* SnSi5Ge6 in Pmm2, No. 25, ε_[010] = +1.5%, uniaxial: PBE0@PBE (remark: doubtful: the step to a band edge, which was taken from another method's bands, may not hold here) calculated minimum direct energy gap 1.320 eV
* Co3Sn2 in R-3m: GGA-PBEsol density ρ 9.364 g/cm^3, ⟨dNN⟩ 2.552 Å, unit-cell edge length a 5.211 Å, unit-cell parameter c 18.74 Å, average distance from the Co site to its 11 nearest neighbors 2.588 Å
* TaHfCN in R3m, No. 160: GGA-PBEsol (remark: doubtful) unit-cell parameter c 15.54 Å
* Ba2CoSe2O6Cl2 in Pnnm, No. 58: GGA-PBEsol (remark: doubtful) orientationally averaged effective hole mass (harmonic average) 6.500 m0
* TiW3N2 in Imm2, No. 44: AM05 volume per atom 11.8 A^3/atom
* D023 TiAl3: optB86b-vdW average DOS within approximately ±0.2 eV of the Fermi level 0.347 states/eV per atom
* Ga2Al2NP3 in P1, No. 1: r2SCAN+D3(BJ) calculated VBM–CBM gap 1.37 eV
* Mn3Rh2Al3 in P-6m2: r²SCAN average DOS within approximately ±0.2 eV of the Fermi level 0.256 states/eV per atom, spin polarization near EF 80.17 %, largest local magnetic moment (spin contribution) 3.873 Bohr magnetons
* ZrTa3Si8 in Cm, No. 8: GGA-PBEsol density ρ 7.888 g/cm^3, ⟨dNN⟩ 2.522 Å, unit-cell edge length a 7.150 Å, lattice parameter b 7.163 Å, unit-cell parameter c 7.282 Å, ∠(a, c) of the conventional cell 104.2 °
* GeSb2S2Te2 in R3m, No. 160, +3% (0001) biaxial strain: LDA calculated minimum direct energy gap 0.500 eV
* Al4Se3S in P3m1: GW (G₀W₀@PBE) calculated minimum direct energy gap 3.364 eV
* Ba3SnO4, 2D form: PW91 calculated minimum direct energy gap 1.083 eV
* α-SnO in P4/nmm, No. 129, -1.6% (100) biaxial strain: LDA (remark: without LO-TO splitting) highest phonon wavenumber at q = 0 (without LO–TO splitting) 475 cm-1
* Au4C3 in R-3m, at 2.5 GPa: GGA-PBEsol unit-cell edge length a 3.182 Å, unit-cell parameter c 33.17 Å, density ρ 14.11 g/cm^3, ⟨dNN⟩ 2.086 Å, shortest Au–neighbor distance in the first coordination shell 2.037 Å, d_max from Au to its first coordination shell 2.259 Å
* Cd5ZnS6 in P3m1, No. 156, +1% (0001) biaxial strain: PBE+D3 calculated VBM–CBM gap 1.26 eV
* GeSi2O6 in C2, No. 5: GGA-PBE density ρ 3.038 g/cm^3, ⟨dNN⟩ 1.645 Å, unit-cell edge length a 8.808 Å, lattice parameter b 5.005 Å, unit-cell parameter c 5.575 Å, ∠(a, c) of the conventional cell 90.68 °
* Hg2SO4 in P2/c, No. 13, -3% (001) biaxial strain: r2SCAN+D3(BJ) volume per atom 16.3 A^3/atom [measured: unstrained Hg2SO4 (P2/c): volume 16.61 Å³/atom (diffraction)]
* MnCoNi6 in P4/mmm, No. 123, +1.5% shear deformation between [100] and [001]: GGA-PBE ⟨dNN⟩ 2.475 Å, shortest Ni–neighbor distance in the first coordination shell 2.464 Å, d_max from Ni to its first coordination shell 2.564 Å
* Ba3HfTi2O9 in Pmm2, No. 25, ε_[010] = +1.6%, uniaxial: r²SCAN calculated minimum direct energy gap 2.886 eV
* W5Mo2C7 in Cm, No. 8, ε_[001] = +1.2%, uniaxial: vdW-DF-cx calculated VBM–CBM gap 0.00 eV
* Cu2NI in I-4m2, No. 119, under 4 GPa pressure: LDA volume per atom 18.0 A^3/atom
* OsSnO in Pmn21, No. 31: GW (G₀W₀@PBE) calculated minimum direct energy gap 0.629 eV
* ordered Sr0.5Ca0.5TiO3 in I-42m, No. 121, under 4 GPa pressure: SCAN calculated VBM–CBM gap 2.76 eV
* TaTi3Si3Ge in Pm, No. 6: GGA-PBEsol enthalpy of formation -0.50 eV per atom